DFT-HSE06 run on magnesium fluorosulfate (P-3, No. 147) finished: computed band gap = 8.36 eV
DFT-HSE06 run on FrBiPo2 (R-3m, No. 166) finished: computed band gap = 0.82 eV
DFT-HSE06 run on Sr3PbTe4 (Pm-3m, No. 221) finished: computed band gap = 1.84 eV
DFT-r2SCAN run on Ni4Pd4Cu (I4/mmm, No. 139) finished: computed band gap = 0.00 eV
DFT-r2SCAN run on Si3B4 (C2/m, No. 12) finished: computed band gap = 0.00 eV
r2SCAN+rVV10 run on Ag2CdGeTe4 (P-42_1m, No. 113) finished: computed band gap = 0.29 eV
DFT-HSE06 run on rhombohedral tetraaluminium tricarbide finished: computed band gap = 2.16 eV [experiment: band gap = 3.0 eV (approximate value)]
DD-r2SCANH with spin-orbit coupling run on yttrium sesquioxide (R3, No. 146) finished: computed band gap = 4.87 eV [experiment: Y2O3 (Ia-3): band gap = 5.7 eV]
DD-RSH-CAM with spin-orbit coupling run on chalcopyrite cadmium silicon diarsenide finished: computed band gap = 1.46 eV [experiment: band gap = 1.6 eV]
r2SCAN+rVV10 run on GeTaSe4 (Pnnm) finished: computed band gap = 0.00 eV
DFT-HSE06 run on Cs2FeVS4 (F222) finished: computed band gap = 1.29 eV
DFT-HSE06 run on CuBS2 (P-42m, No. 111) finished: computed band gap = 2.02 eV [experiment: CuBS2 (I-42d): optical gap = 3.61 eV (at an unstated temperature, by diffuse reflectance, on a powder)]
DD-RSH-CAM run on MgCN2 (Pnma) finished: computed band gap = 7.30 eV
DFT-HSE06 run on MgB6H5 (Imma, No. 74) finished: computed band gap = 3.94 eV
DFT-HSE06 run on GdIBr (P63mc) finished: computed band gap = 0.89 eV
DFT-r2SCAN run on RbSrBr3 (Pnma, No. 62) finished: computed band gap = 5.25 eV